r2SCAN run on CrB2 (chromium diboride) (I4_1/amd) finished: cell volume per atom = 7.8 A^3/atom; vs lab value: CrB2 (P6/mmm): volume 7.82 Å³/atom (diffraction)
r2SCAN run on Ba2Sb2O5 (Pnma) finished: magnetic moment = 0.00 Bohr magnetons per atom
r2SCAN+rVV10 run on Tl2MgS2 (Ibam) finished: E_f = -0.82 eV/atom
HSE06 run on double perovskite Sr2NdBiO6 (remark: 4f levels left out) finished: calculated band gap = 3.59 eV
r2SCAN run on Fe3Se4 (Fd-3m), (111) surface finished: work function = 5.41 eV
r2SCAN run on Na15CuSi16O16N16 (P1) finished: volumetric mass density = 3.02 g/cm³, ΔE vs. competing phases = 27 meV per atom, cohesive energy per atom = 5.26 eV/atom
r2SCAN run on In8Ga16AsN23 (Pm), (10-1)-oriented surface finished: γ_surf = 1.48 J m⁻²
r2SCAN run on LaScGe (Pnma) finished: volumetric mass density = 5.49 g/cm³, ΔE vs. competing phases = 16 meV per atom, cohesive energy per atom = 4.76 eV/atom, total DOS at the Fermi energy = 0.41 per eV per atom
r2SCAN run on Sr2NiO4 (Pbam) finished: E_f = -2.02 eV/atom
r2SCAN run on Sr3LuScO6 (Cmcm), (100)-oriented surface finished: γ_surf = 0.90 J m⁻²
HSE06 run on Na2CeO3 (C2/c) finished: calculated smallest direct gap = 4.36 eV, calculated E_g^SOC = 4.27 eV
DD-r2SCANH with spin-orbit coupling run on Ga2Ge2O7 (P21/c) finished: DD-r²SCANH direct–fundamental gap difference E_g,dir − E_g = 0.00 eV
r2SCAN run on La7Mg (Fm-3m) finished: E_f = -0.02 eV/atom
r2SCAN run on NaNi6In13 (I-4m2) finished: G = 35 GPa, modulus of elasticity = 93 GPa
r2SCAN+rVV10 run on KGe5P7 (P2/m) finished: magnetic moment = 0.00 Bohr magnetons per atom
r2SCAN, against HSE06's band edges run on Ga4Rh2O9 (P-3c1), Zn atom occupying a Ga lattice site finished: dopant acceptor ionisation energy from the valence-band edge = 0.65 eV, energy separation between the deepest defect level and the nearest band edge = 0.65 eV
r2SCAN run on Ti5N2 (C2/c), (11-1) surface finished: work function = 3.37 eV
r2SCAN run on FeTiN2 (R3m) finished: cell volume per atom = 9.5 A^3/atom
r2SCAN run on MgRu2S3 (I4/mmm) finished: bulk modulus B_0 = 62 GPa
r2SCAN run on KPdNb3O9 (Pnc2) finished: E_f = -2.50 eV/atom
r2SCAN run on TaRe24Al4 (I-43m), spin-restricted finished: volumetric mass density = 18.06 g/cm³, cohesive energy per atom = 7.15 eV/atom, total DOS at the Fermi energy = 0.514 per eV per atom
r2SCAN run on Ca2NiCoN2 (P4_2/mnm) finished: magnetic moment = 0.17 Bohr magnetons per atom
r2SCAN run on LaAcCoAlO6 (P4_2/mmc), (210)-oriented surface, spin-restricted finished: γ_surf = 1.83 J m⁻²
r2SCAN run on Mn15FeV4N20 (P4/m) finished: G = 133 GPa, modulus of elasticity = 331 GPa